First-principles data

Calculations on monoclinic Cd4HgSe8Zn3 (space group Cm) with PET-MAD-S 1.6 (machine-learned potential) yield a G_H of 19.13 GPa, a Young's modulus (Voigt–Reuss–Hill average) of 51.11 GPa, a maximum zone-centre vibrational frequency of the computational cell of 208.5 1/cm and an energy of mixing ΔE_mix (reference states: CdHgSe2 and CdZnSe2, both in space group Pmn21) of 3.716 meV/atom. Calculations on ScAlO3 (space group R32) with PBE yield a G_H of 100.3 GPa, a Young's modulus (Voigt–Reuss–Hill average) of 257.5 GPa, an elastic stiffness coefficient c11 of 358.0 GPa and an elastic stiffness coefficient c12 of 151.0 GPa. In experiments on ScAlO3 (perovskite, Pnma), the shear modulus is 140 GPa (isotropic aggregate). Calculations on chalcopyrite AgGaTe2 with PBEsol yield a G_H of 18.25 GPa, a Young's modulus (Voigt–Reuss–Hill average) of 48.71 GPa, an elastic stiffness coefficient c11 of 65.72 GPa, an elastic stiffness coefficient c12 of 41.59 GPa, an elastic stiffness coefficient c13 of 41.45 GPa and an elastic stiffness coefficient c33 of 61.93 GPa. Calculations on YScAlN3 (space group P3m1) with SevenNet-0 (machine-learned potential) yield a G_H of 86.92 GPa, a Young's modulus (Voigt–Reuss–Hill average) of 228.8 GPa, an elastic stiffness coefficient c11 of 303.6 GPa, an elastic stiffness coefficient c12 of 159.3 GPa, an elastic stiffness coefficient c13 of 141.9 GPa and an elastic stiffness coefficient c33 of 378.0 GPa. Calculations on cubic In4S3Se (space group Pm-3m) with PET-MAD-S 1.6 (machine-learned potential) yield a G_H of 23.73 GPa, a Young's modulus (Voigt–Reuss–Hill average) of 62.37 GPa, a maximum zone-centre vibrational frequency of the computational cell of 173.4 1/cm, a ν_H of 0.314, a polycrystalline longitudinal sound velocity of 3.925 km s⁻¹ and an isotropic aggregate V_S of 2.043 km s⁻¹. Calculations on cubic Bi4Pt4Sc3Y (space group P-43m) with PET-OMat-S (machine-learned potential) yield a G_H of 44.75 GPa, a Young's modulus (Voigt–Reuss–Hill average) of 114.6 GPa, a maximum zone-centre vibrational frequency of the computational cell of 212.1 1/cm, an energy of mixing ΔE_mix (reference states: YPtBi and ScPtBi, both in space group F-43m) of 7.126 meV/atom, a ν_H of 0.281 and a polycrystalline longitudinal sound velocity of 3.706 km s⁻¹. With MACE-MPA-0 (machine-learned potential), we obtain for rhombohedral CrMnTe2 (space group R3m) a G_H of 9.88 GPa, a Young's modulus (Voigt–Reuss–Hill average) of 27.23 GPa, an elastic stiffness coefficient c11 of 55.87 GPa, an elastic stiffness coefficient c12 of 31.17 GPa, an elastic stiffness coefficient c13 of 26.81 GPa and an elastic stiffness coefficient c33 of 54.70 GPa. Calculations on TiIrSi2 (space group Pmn21) with PET-OMat-S (machine-learned potential) yield a G_H of 34.17 GPa and a Young's modulus (Voigt–Reuss–Hill average) of 96.22 GPa. Calculations on LaFeO3 (space group Pm-3m) with r2SCAN (remark: doubtful) yield a G_H of 83.93 GPa, a Young's modulus (Voigt–Reuss–Hill average) of 212.3 GPa, an elastic stiffness coefficient c11 of 259.7 GPa, an elastic stiffness coefficient c12 of 96.09 GPa, an elastic stiffness coefficient c44 of 85.36 GPa and a ν_H of 0.265. As measured, LaFeO3 (Pnma) has a Young's modulus of 213 GPa (ceramic). With MACE-MPA-0 (machine-learned potential), we obtain for Sc3AlN4 (space group Pmmm) a G_H of 148.0 GPa and a Young's modulus (Voigt–Reuss–Hill average) of 360.9 GPa. Calculations on cubic Al4NiRu3 (space group Im-3m) with r2SCAN yield a G_H of 123.5 GPa, a Young's modulus (Voigt–Reuss–Hill average) of 309.9 GPa, a maximum zone-centre vibrational frequency of the computational cell of 381.1 1/cm, an energy of mixing ΔE_mix (reference states: RuAl and NiAl, both in space group Pm-3m) of -51.06 meV/atom, a ν_H of 0.255 and a polycrystalline longitudinal sound velocity of 7.046 km s⁻¹. With MACE-MPA-0 (machine-learned potential), we obtain for tetragonal GeO8SiSnZr (space group I-4) a G_H of 53.44 GPa, a Young's modulus (Voigt–Reuss–Hill average) of 146.6 GPa, an elastic stiffness coefficient c11 of 323.3 GPa, an elastic stiffness coefficient c12 of 215.0 GPa, an elastic stiffness coefficient c13 of 123.5 GPa and an elastic stiffness coefficient c33 of 222.1 GPa. With PBE, we obtain for rhombohedral Ge2MgO6Zn (space group R3) a G_H of 72.97 GPa, a Young's modulus (Voigt–Reuss–Hill average) of 189.8 GPa, an elastic stiffness coefficient c11 of 327.2 GPa, an elastic stiffness coefficient c12 of 132.7 GPa, an elastic stiffness coefficient c13 of 72.29 GPa and an elastic stiffness coefficient c33 of 247.0 GPa. Calculations on monoclinic AgAu6 (space group C2/m) with EAM (force field) yield a G_H of 29.79 GPa and a Young's modulus (Voigt–Reuss–Hill average) of 84.11 GPa. Calculations on tetragonal Al4As2PSb (space group I-4) with MACE-MPA-0 (machine-learned potential) yield a G_H of 35.24 GPa, a Young's modulus (Voigt–Reuss–Hill average) of 91.74 GPa, a maximum zone-centre vibrational frequency of the computational cell of 369.9 1/cm, an energy of mixing ΔE_mix (reference states: Al4PAs3 and Al4PSb3, both in space group I-42m) of 16.92 meV/atom, a ν_H of 0.301 and a hardness (Vickers, empirical estimate) of 5.322 GPa. Calculations on Zr3N4 (space group I-43d) with PBEsol yield a G_H of 16.64 GPa, a Young's modulus (Voigt–Reuss–Hill average) of 47.59 GPa, an elastic stiffness coefficient c11 of 118.0 GPa, an elastic stiffness coefficient c12 of 110.8 GPa, an elastic stiffness coefficient c44 of 39.90 GPa and a ν_H of 0.430. When Zr3N4 (Pnma) is measured, the Young's modulus is 171.5 GPa (film, mean of five paired hardness and modulus readings).